Crystal & Space group & Theory & Remark & Result & measured \\
\hline
bismuth manganite (BiMnO$_{3}$) & C2/c & PBEsol & - & Mn spin magnetic moment m$_{s}$ 3.36 μ_B & BiMnO3 (monoclinic perovskite, C2): ordered moment = 3.2 μB (for Mn, 20 K, neutron powder diffraction) \\
Tl2Ba2CaCu2O8 & I4/mmm & MS2 & - & calculated band gap 0.00 eV & - \\
CdI2-type cobalt(II) bromide & - & r2SCANh & - & elastic stiffness c33 12.1 GPa; elastic stiffness c44 3.2 GPa; elastic stiffness c66 22.5 GPa & - \\
NiSO$_{4}$·H$_{2}$O & C2/c & B3LYP & - & calculated minimum direct band gap 5.25 eV & - \\
strontium nitrate (Sr(NO$_{3}$)$_{2}$) & Pa$\bar{3}$ & PBE & - & shear modulus of a randomly oriented polycrystal 10.5 GPa; Young's modulus (isotropic average) 28.0 GPa; isotropic transverse contraction ratio 0.338; elastic stiffness c11 38.1 GPa; elastic stiffness c12 24.3 GPa; elastic stiffness c13 24.3 GPa & shear modulus = 13.8 GPa (298 K, Hill average of single-crystal elastic constants), Young's modulus = 30.9 GPa (293 K, Hill average of single-crystal elastic constants), Poisson's ratio = 0.347 (293 K, Hill average of single-crystal elastic constants), C11 = 42.55 GPa (cubic, single crystal, 293 K), C12 = 29.2 GPa (at 293 K) \\
MnIrSn & F-43m & PBE0 & - & V/N 19.6 Å3/atom & volume = 19.69 Å³/atom (diffraction) \\
Ba$_{2}$Cu$_{3}$O$_{4}$Cl$_{2}$ & I4/mmm & HSE06 & - & lattice parameter a 5.508 Å; lattice parameter c 14.169 Å & a = 5.514, c = 13.824 Å (polycrystal, 298 K, XRD Rietveld refinement) \\
TlTiO(PO4) & Pna21 & revPBE & - & clamped-ion dielectric permittivity ε(∞) 4.30 & - \\
spinel nickel chromite & Fd$\bar{3}$m & BEEF-vdW & - & Ni spin magnetic moment m$_{s}$ 1.34 μ_B; Cr spin magnetic moment m$_{s}$ 2.38 μ_B & NiCr2O4 (Fddd): ordered moment = 1.83 μB (for Ni, 2 K, neutron powder diffraction), ordered moment = 1.49 μB (for Cr, 2 K, neutron powder diffraction) \\
CuHg(SeO3)2 & P21/c & PBE & it relaxed far from the starting structure & calculated minimum direct band gap 0.98 eV & - \\
CsYZnSe3 & Cmcm & rVV10 & - & calculated minimum direct band gap 1.92 eV & optical gap = 2.29 eV (orthorhombic, (001) face) \\
CeNi$_{2}$Al$_{3}$ & P6/mmm & r2SCAN+rVV10 & - & Ce spin magnetic moment m$_{s}$ 0.54 μ_B & - \\